Computed values

tetragonal FeCo7 (No. 123), under uniaxial strain of -1% in the [100] direction | GGA-PBE | magnetic moment 1.73 Bohr magnetons per atom
monoclinic CaMnTe2 (No. 12), under uniaxial strain of -2.25% in the [010] direction | revPBE | magnetic moment 0.00 Bohr magnetons per atom
L12 VPt3 | GGA-PBE | magnetic moment 0.33 Bohr magnetons per atom; vs measured: saturation moment per atom = 0.0253 μB (Cu3Au type, atomically ordered)
cubic MnZn3 (No. 221) | GGA-PBEsol (remark: not the ground state) | magnetic moment 0.58 Bohr magnetons per atom
orthorhombic BaSrRu2O6 (No. 44), under biaxial strain of +2.4% in the (001) plane | GGA-PBE | magnetic moment 0.39 Bohr magnetons per atom
cubic K2ReBr6, +2% biaxial strain in (111), no Poisson relaxation | GGA-PBE (remark: not the ground state) | magnetic moment 0.33 Bohr magnetons per atom
orthorhombic VNb2TaO8 (No. 35), under biaxial strain of -1.5% in the (001) plane | HSE | magnetic moment 0.33 Bohr magnetons per atom
Ni2In-type Mn2Sn, under uniaxial strain of -1% in the [1-100] direction | GGA-PBE | magnetic moment 2.00 Bohr magnetons per atom; vs measured: unstrained Mn2Sn (P63/mmc): saturation moment per atom = 0.9 μB
ErS2 (P4/nmm) | r²SCAN | magnetic moment 0.97 Bohr magnetons per atom
rhombohedral MnFe2Al (No. 166), under biaxial strain of +2% in the (11-20) plane | WC | magnetic moment 0.00 Bohr magnetons per atom; vs measured: unstrained MnFe2Al (Fm-3m): saturation moment per atom = 0.3425 μB (2 K, spontaneous magnetization)
tetragonal Ti2CrMoAl12 (No. 123) | revPBE | magnetic moment 0.11 Bohr magnetons per atom
Ni3SeO6 (R3), on the lattice of Ni3TeO6 | PBE0 | magnetic moment 0.20 Bohr magnetons per atom
tetragonal Ca2Mn6AsP4 (No. 107) | GGA-PBE | magnetic moment 0.00 Bohr magnetons per atom
tetragonal CoF2 (No. 136), under biaxial strain of -1.6% in the (001) plane | HSE03 | magnetic moment 1.00 Bohr magnetons per atom
cubic FeCr2O4 (No. 227), under biaxial strain of +1% in the (001) plane | GGA-PBEsol | magnetic moment 0.29 Bohr magnetons per atom; vs measured: unstrained FeCr2O4 (Fd-3m): saturation moment per atom = 0.1143 μB (powder)
Na2CuCrF7 (Imma) | PBE+U | magnetic moment 0.18 Bohr magnetons per atom